PET-OMat-S (machine-learned potential) predicts that TiTa3Co8 (P-4m2) (-1% biaxial strain in the (001) plane) has a volume of 12.4 Å³ per atom.

r²SCAN+D3(BJ) predicts that 1T'-TaTe$_{2}$ (C2/m) has a volume of 26.5 Å³ per atom. Experiment gives it a volume of 26.32 Å³/atom (diffraction).

PET-MAD-S 1.6 (machine-learned potential) predicts that hexagonal InN (P-6m2) has an energy relative to the wurtzite structure of 541.6 meV/atom.

PET-OMat-S (machine-learned potential) gives Fe2CoPtB2 (Pma2) (remark: without LO-TO splitting) a top optical phonon of 524 cm⁻¹.